Ba2Sb3 [P21/c], (011) surface by r2SCAN+rVV10 -> γ$_{surf}$ 0.6 J m-2
Hf7VO16 [Fm-3m] by DFT-r2SCAN (remark: the magnetic order is undecided) -> magnetization M 0.0 μB per atom
VSi [Fm$\bar{3}$m], no spin by DFT-r2SCAN -> crystal density 4.55 g/cm^3, crystal binding energy relative to isolated atoms 4.63 eV/atom, electronic density of states at the Fermi level N(E$_F$) 0.925 per eV per atom
LaSb3Se6 [P21/m], (101) surface by DFT-r2SCAN -> γ$_{surf}$ 0.1 J m-2
Ca$_5$Pd$_6$Ge$_6$ [Im$\bar{3}$m] by DFT-r2SCAN -> volume 20 Å³/atom [measured: volume = 19.88 Å³/atom (293 K, diffraction)]
ScZn2Ge [P4/mmm] by DFT-r2SCAN -> compression modulus 91 GPa
Zn$_7$Ta$_8$WO$_{28}$ [P1] by DFT-r2SCAN (remark: the magnetic order is undecided) -> magnetization M 0.0 μB per atom
Nb$_2$Co$_{21}$B$_6$ [Fm$\bar{3}$m] by DFT-r2SCAN -> formation energy per atom -0.2 eV/atom
Hf$_5$Sn$_3$C [P6$_3$/mcm] by DFT-r2SCAN -> formation energy per atom -0.6 eV/atom
Ga$_2$Al$_4$O$_9$ [P$\bar{3}$c1], point defect $\mathrm{Ag_{i}}$ by r2SCAN, against HSE06's band edges -> position of the defect's donor level below E$_{CBM}$ 1.10 eV, acceptor level above the VBM 5.74 eV, deepest defect level measured from the nearest band edge 1.98 eV
Y2HfS5 [Pnma], (001) surface by band alignment in G0W0 (on r2SCAN's bands) -> G0W0 ionization potential of the most stable surface 7.18 eV, EA (G0W0, most stable surface) 4.85 eV
NaCaPd2Si [C2], neutral Ca vacancy by DFT-r2SCAN -> total magnetic moment change ΔM upon vacancy formation 0.00 μB
Zr$_2$Al$_3$C$_4$ [P6$_3$/mmc] by DFT-PBEsol -> magnetization M 0.0 μB per atom
Lu$_3$Zr$_4$N$_8$ [C2/m] by DFT-r2SCAN -> volume 13 Å³/atom
BiAlO$_3$ [Pcca] by r2SCAN+rVV10 -> calculated direct band gap 2.81 eV
In$_2$TiO$_5$ [Pnma] by DFT-HSE06 -> calculated band gap 3.7 eV
Mg$_5$ZrPd$_6$ [Immm], (001) slab by DFT-r2SCAN -> vacuum work function 4.1 eV
CuRuO$_4$ [I4$_1$md] by DFT-r2SCAN -> crystal density 6.28 g/cm^3, E$_{hull}$ (compound itself excluded from the hull) 26 meV per atom, crystal binding energy relative to isolated atoms 4.45 eV/atom, electronic density of states at the Fermi level N(E$_F$) 0.40 per eV per atom
Y$_2$Al$_3$Si [Pmm2], (102) slab by DFT-r2SCAN -> γ$_{surf}$ 1.2 J m-2
PdCd$_4$ [Im$\bar{3}$m] by DFT-r2SCAN -> magnetization M 0.0 μB per atom
CaZn$_2$Ga [Pnma], (001) slab by DFT-r2SCAN -> γ$_{surf}$ 0.8 J m-2
BaCu2GeS4 [P3121] by DFT-r2SCAN -> magnetization M 0.0 μB per atom
Ta$_5$Mo$_4$Fe [P4/mmm], single yttrium impurity atom by DFT-r2SCAN -> enthalpy of solution of Y substituting for Ta 1.72 eV, enthalpy of solution of Y substituting for Ta at the solubility limit 1.72 eV, change in supercell volume on replacing one tantalum atom with yttrium 6.7 Å^3
Cu$_2$CdSnTe$_3$S [Cm], (010) slab by RPBE (remark: relaxed again to a volume 9% larger than its try's) -> hydrogen adsorption energy calculated with the RPBE functional 0.48 eV